First-principles data

| Formula | Symmetry | Method | Remark | Result | expt. |
|---|---|---|---|---|---|
| Au3Ag3Sn2 intermetallic | No. 38 | MACE-MPA-0 (machine-learned potential) | without LO-TO splitting | highest phonon wavenumber at q = 0 (without LO–TO splitting) 125 cm^-1 | - |
| Se | No. 152 | r2SCAN+D3(BJ) | doubtful: it relaxed to a cell whose proportions differ from the given one's by over 8% | cell volume per atom 27 A^3/atom | volume 27.10 Å³/atom (diffraction) |